First-principles data

When scandium orthophosphate (ScPO4) in I-4, tetragonal is calculated with DFT-HSE06, the calculated band gap is 6.74 eV. As measured, ScPO4 (I41/amd) has an optical gap of 7.0 eV (single crystal, excitonic).
When a (110) film of Au (about 9 Å thick, with Ni for the outermost Au) is calculated with DFT-PBEsol, the calculated band gap is 0.00 eV.
When ordered ZnS0.4Se0.4Te0.2(11-20) surface in R3m, rhombohedral (4.0 Å thick film) is calculated with DFT-PBE, the calculated band gap is 2.66 eV.
When ordered Sn0.5Ge0.5S0.5Te0.5(11-20) surface in R3m, rhombohedral (8.2 Å thick film) is calculated with HSE06@PBE, the calculated band gap is 1.10 eV.
We ran AM05 on the (11-20) surface plane of strontium nitride fluoride (Sr2NF) in R-3m, rhombohedral (5.7 Å thick film) (remark: doubtful: the gap is so narrow that the bands may be crossed or inverted) and found that its calculated band gap is 0.02 eV.
When chalcopyrite AGS(110) surface (8.2 Å thick film) is calculated with HSE06@PBE, the calculated band gap is 2.87 eV. Experiment gives bulk AgGaS2 (I-42d) a band gap of 2.73 eV.
We ran DFT-PBE on rutile vanadium(IV) oxide(001) surface in P42/mnm, tetragonal (5.6 Å thick film) and found that its calculated band gap is 0.00 eV. In the lab, bulk VO2 (monoclinic) shows a band gap of 0.6 eV (semiconducting phase, approximate value).
When the (110) surface plane of gallium(III) phosphide (GaP) (3.8 Å thick film) is calculated with DFT-PBEsol, the calculated band gap is 1.76 eV. When bulk GaP (F-43m) is measured, the band gap is 2.26 eV (300 K).
When Si3Ge2Sn(100) surface in Imm2, orthorhombic (H-capped slab of thickness 6.1 Å) is calculated with DFT-PBE, the calculated band gap is 1.09 eV.
We ran DFT-PBEsol on a thin film exposing the (10-10) face of platinum ditelluride (PtTe2) (thickness ≈ 14 Å) and found that its calculated band gap is 0.00 eV.
We ran PBE+D3 on 2H-aluminium phosphide(10-10) surface (10.0 Å thick film) and found that its calculated band gap is 1.89 eV. As measured, bulk AlP (zincblende, F-43m) has a band gap of 2.52 eV (300 K, indirect).
We ran optB88-vdW on ordered In0.5Al0.25Ga0.25P0.5As0.5 in Fmm2, orthorhombic and found that its calculated band gap is 0.43 eV.
We ran DFT-PBE on HfSSe in P3m1, trigonal and found that its calculated band gap is 0.54 eV.
We ran DFT-PBE on ordered In0.5Al0.5N in R-3m, rhombohedral and found that its calculated band gap is 1.72 eV. In the lab, In0.5Al0.5N (alloy, wurtzite, P63mc) shows an optical gap of 2.56 eV (film, sputtered on sapphire, degenerate n-type 10^20-10^21 cm-3, Burstein-Moss shifted).
When wolframite nickel(II) tungstate(001) surface (9.8 Å thick film) is calculated with DFT-HSE06, the calculated band gap is 3.29 eV. Experiment gives bulk NiWO4 (wolframite, P2/c) a band gap of 2.97 eV.
When ordered CoBr2.5Cl0.5 in Amm2, orthorhombic is calculated with DFT-HSE06, the calculated band gap is 2.17 eV.
We ran HSE06@PBE on cubic strontium difluoride(110) surface in Fm-3m, cubic (16.3 Å thick film) and found that its calculated band gap is 7.45 eV.
When Pb4HfSnSb2O13 in Cm, monoclinic is calculated with PBEsol0, the calculated band gap is 3.11 eV.
We ran DFT-PBEsol on B2AlAsSb2(11-20) surface in P3m1, trigonal (7.6 Å thick film) and found that its calculated band gap is 0.38 eV.
We ran DFT-PBE on ordered CdSe0.75S0.25 in P-43m, cubic and found that its calculated band gap is 0.70 eV.
We ran PBE+D3(BJ) on a thin film exposing the (10-10) face of zinc telluride (ZnTe) (about 7 Å thick, with selenium in place of the outermost tellurium) and found that its calculated band gap is 1.89 eV.
We ran HSE06+D3(BJ) on Si5CGe4 in Imm2 (remark: doubtful: the step to a band edge, which was taken from another method's bands, may not hold here) and found that its calculated band gap is 0.00 eV.
When ordered Sn0.1Si0.9 in Cm, monoclinic is calculated with SCAN (remark: doubtful: the gap is so narrow that the bands may be crossed or inverted), the calculated band gap is 0.05 eV.
When InGaAlP3(11-20) surface in P3m1, trigonal (4.0 Å thick film) is calculated with WC, the calculated band gap is 1.98 eV.
We ran LDA+U on Sn3V2O8 in C2, monoclinic and found that its calculated band gap is 2.10 eV.
When the (11-20) surface of anti-CdI2-type Ti2O in P-3m1 (4.5 Å film) is calculated with DFT (LDA), the calculated band gap is 0.00 eV.
When Al2NP(11-20) surface in P3m1, trigonal (6.9 Å thick film) is calculated with DFT-PBE, the calculated band gap is 1.54 eV.
We ran HSE06@PBE on SiGe2N4(010) surface in P21/m, monoclinic (7.6 Å thick film) and found that its calculated band gap is 2.27 eV.
When the (11-20) surface plane of zinc silicon nitride (ZnSiN2) in P3m1, trigonal (13.8 Å thick film) is calculated with r²SCAN+D3(BJ), the calculated band gap is 1.27 eV.
We ran DFT-PBEsol on CeCo2Si2(100) surface in I4/mmm, tetragonal (5.8 Å thick film) and found that its calculated band gap is 0.00 eV. As measured, bulk CeCo2Si2 (I4/mmm) has a band gap of 0 eV (a metal, no gap).
When YVSi2(010) surface in Pmc21, orthorhombic (16.1 Å thick film) is calculated with DFT (LDA), the calculated band gap is 0.00 eV.
We ran BLYP on CoNbO4 in C2/m, monoclinic and found that its calculated band gap is 0.33 eV.